Simulation summary

Within DFT-HSE06, Cd2Zn3S2Se3 [Imm2] is found to have a cell volume per atom of 24.0 Å^3/atom.
Within GW (G0W0 from PBE), Cd4GeSiO8 [P2/m] (+2.4% biaxial strain in the (010) plane) is found to have a calculated bandgap of 1.34 eV.
Within DFT-PBEsol, rhombohedral MgCr3VTe8 [R3m, rhombohedral] is found to have a cell volume per atom of 25.9 Å^3/atom.
Within DFT-r2SCAN, rhombohedral PbCdSTe [R3m, rhombohedral] (at 1 GPa) is found to have a cell volume per atom of 26.8 Å^3/atom.
tetragonal calcium thioaluminate [I422, tetragonal] (-1.6% uniaxial strain along [100]) was studied in DFT-HSE06, where its calculated bandgap equals 4.50 eV. In experiments on CaAl2S4 (Fddd), the optical gap is 4.83 eV (at 13 K, by optical absorption, on a single crystal).
Within DFT-PBEsol, cubic Ir7Cd [Fm-3m, cubic] is found to have a lowest zone-center optical phonon frequency (negative if imaginary) of 69.39 cm⁻¹.
monoclinic AlSbSe [P21/m, monoclinic] was studied in TM (remark: doubtful: it includes the strain energy of another functional's geometry), where its ΔH_f equals -0.43 eV/atom.
trigonal Cu6CAs2 [P-31m, trigonal] (at 10 GPa) was studied in HSE03, where its calculated bandgap equals 0.00 eV.